## MnO(OH) in C2/c, No. 15
r2SCAN+U results
volume: 10 Å³ per atom
experimental value: MnO(OH) (Pnma): volume 8.72 Å³/atom (diffraction)

## Sr2MnI4F2 in P-4m2
r2SCAN+rVV10 results
largest atomic moment: 4.38 μB
magnetisation: 0.00 T
lead of parallel spins over the best other order: -65 meV per magnetic atom

## ZrMn2P2 in I4/mmm, No. 139
DFT (r2SCAN) results
density: 6.41 g/cm³
energy above competing phases: 171 meV/atom
cohesive energy: 4.57 eV/atom
states at Fermi level: 0.42 per eV per atom

## AgF3 in R-3c, No. 167
hybrid DFT (HSE06) results
volume: 15 Å³ per atom

## ordered Sr0.5Ca0.5I2 in Imma, No. 74
r2SCAN+rVV10 results
density: 3.98 g/cm³
energy above competing phases: 17 meV/atom
cohesive energy: 3.54 eV/atom

## Na4SiO4 in P-1
an optimally tuned hybrid (PBE-based) results
theoretical excess of the least direct gap over the band gap, by the optimally tuned hybrid: 0.10 eV
tuned share of exact exchange at short range: 35.9 %
spread of the Wannier function that it's tuned on: 2.19 Å²

## CsHgBi in I-4m2, no spin
DFT-PBE results
volume: 57 Å³ per atom

## RhNbO4 in Imma, No. 74
PBEsol, at 300 K with vibrations results
volume at 300 K with vibrations by PBEsol: 10.82 Å³ per atom

## α-Li2IrO3 in C2/m, No. 12
DFT-PBE results
theoretical band gap: 0.2 eV
experimental value: band gap 0.34 eV (optical conductivity onset)

## CrCoRu2P2 in Pmn2_1, No. 31
DFT (LDA) results
theoretical band gap: 0.0 eV

## LiYZr2O6 in Pmc2_1, No. 26
DFT (r2SCAN) results
volume: 12 Å³ per atom

## AgInGeSe4 in I-4, No. 82
r2SCAN+rVV10 results
formation energy: -0.4 eV per atom

## KFe(CN)3 in R3m, No. 160
DFT (r2SCAN) results
formation energy: -0.2 eV per atom

## UIr2Si2 in I4/mmm, No. 139
DFT (r2SCAN) results
shear modulus: 119.3 GPa
Young's modulus: 295 GPa

## RbCu2VO5 in P4mm, No. 99
DFT (r2SCAN) results
largest atomic moment: 0.51 μB
magnetisation: 0.00 T
lead of parallel spins over the best other order: -77 meV per magnetic atom

## CoPd2S4 in Fd-3m, double counting: fixed, kelvin: 600
PBEsol+DMFT at 600 K with a fixed double counting results
magnetic ions' share of the states at the poorer edge of the gap by DMFT, taken as 0 if there is no gap or a wide band sets it: 0.0 %